Computed values

LAK predicts that cobalt phosphorus trisulfide in C2/m has a mean atomic volume of 20 A^3/atom.
revPBE gives antiferroelectric orthorhombic sodium niobate in Pbcm a ΔEf of -2.4 eV/atom. In experiments on NaNbO3 (Pbcm), the formation enthalpy is -1299 kJ/mol (orthorhombic perovskite, powder, 298 K, oxide melt solution calorimetry with thermochemical cycle).
B3LYP predicts that K3SmGa3B12S12I in P6322 (structure from r2SCAN relaxation) (remark: 4f levels left out) has a calculated direct gap Eg^dir of 3.90 eV. Measurements on it find an optical gap of 2.35 eV (diffuse reflectance).
r2SCAN predicts that cadmium telluride has a mean atomic volume of 35 A^3/atom. Experimentally, it has a volume of 34.01 Å³/atom (diffraction).